First-principles data

DFT-PBE predicts that the (10-10) surface of TiCrAlC [P-3m1] (12.8 Å film) (remark: doubtful) has a mean distance to the nearest neighbour of 2.155 Å, a distance between the film's outermost nuclei of 11.88 Å and a shortest distance between two atoms of 1.897 Å.

DFT-PBE predicts that a substitutional Sn impurity at the As site (SnAs) in K2GeAs2 [C2/c, monoclinic] (substitution level 1/12) has a net spin moment of the cell of 1 μB and a largest spin moment on one atom of 0.162 μB.

Measurements on LiSbO3 (Pnna) find a volume of 10.78 Å³/atom (diffraction). SevenNet-l3i5 (machine-learned potential) gives LiSbO3 [R-3, rhombohedral] a volume of 11.8 Å³ per atom.

DFT-PBE gives YSi2TaO8 [I-4m2] a lattice constant a of 6.735 Å and a lattice constant c of 5.997 Å.

vdW-DF-C09 gives Pd3IrPt2Ge3 [Pm, monoclinic] a volume of 15.2 Å³ per atom.

PBE+D3(BJ) predicts that a two-dimensional (2D) nanosheet of InSbSe3 [R3m, rhombohedral] (2-layer slab) has a mean electron mass of 0.17 electron masses.

DFT-r2SCAN predicts that ordered Cd0.5Hg0.5Te (110) [Pmc2_1, orthorhombic] (film 4.0 angstroms in thickness) has an electron affinity of 3.79 eV.

Measurements on Ba2BiTaO6 (R-3) find a band gap of 3.2 eV (film, 40 nm, optical absorption). DFT-PBEsol gives Ba2BiTaO6 (010) [C2/m, monoclinic] (film 12.1 angstroms in thickness) a theoretical band gap of 2.47 eV.